LaGe (lanthanum monogermanide) in P-62m, No. 189 by a learned potential, on a structure that the potential relaxed and DFT didn't → MLIP-relaxed volume (no DFT relaxation) 29.68 Å3/atom, MLIP formation energy (MLIP-relaxed structure, no DFT relaxation) -0.838 eV per atom, MLIP energy above competing phases (MLIP-relaxed structure, no DFT relaxation) 80 meV/atom; vs measured: LaGe (Cmcm): volume 26.46 Å³/atom (diffraction)
TcTi4ThLa6Sb6O36 in P321, No. 150 by r²SCAN → atomic volume 14 Å3/atom
ZnCl2 (zinc chloride) in P-3m1, No. 164 by r2SCAN+rVV10 → G-modulus 14 GPa, Young's modulus (Y) 36 GPa
Hf3S4 in P63/m, No. 176 by r²SCAN → G-modulus 47 GPa, Young's modulus (Y) 119 GPa
Al2GaTe3 in C2/m, No. 12 by r2SCAN+rVV10 → atomic volume 31 Å3/atom
HfSc2O5 (-112) in P-1, No. 2, against: GaAs by band alignment (HSE06, as a correction to r2SCAN) → HSE06 conduction band offset relative to GaAs 2.14 eV, hole barrier height Φh from GaAs (HSE06) 2.22 eV, minimum carrier injection barrier from GaAs at the lowest-energy surface in HSE06 2.14 eV
PtFe3B2 in P-1, No. 2 by r²SCAN → heat of formation -0.2 eV per atom
Zn3La2Cl12 in C2/c, No. 15 by r2SCAN+rVV10 → atomic volume 25 Å3/atom
CsAsS6 in Pmn21, No. 31 by r2SCAN+rVV10 → density 2.90 g/cm³, energy relative to competing phases 31 meV/atom, cohesive energy per atom 3.17 eV per atom
FeMn2KO6 in C2/m, No. 12 by r2SCAN+U → computed energy gap 2.0 eV
cubic boron arsenide in F-43m, No. 216, interstitial H (H(i)) by the study of a defect in HSE06 (with r2SCAN's lattice and size correction) → HSE06 donor charge transition level below the conduction band minimum 1.07 eV, HSE06 defect acceptor level above the VBM 1.11 eV, deepest defect level from the nearest band edge (HSE06) 0.76 eV
Y4Pb3F18 in I-43m, No. 217 by r²SCAN → atomic volume 13 Å3/atom
TiTaW2 in Fm-3m, (111) surface by r²SCAN → surface energy 3.2 J/m2
CdSr3NaAsS3 in R3m, No. 160 by r²SCAN → atomic volume 26 Å3/atom
Ru3Ta2La in P4/mmm, No. 123 by r²SCAN → bulk modulus B0 174 GPa
BaPbF6 (barium hexafluoroplumbate) in R-3m, No. 166 by r²SCAN → G-modulus 22 GPa, Young's modulus (Y) 57 GPa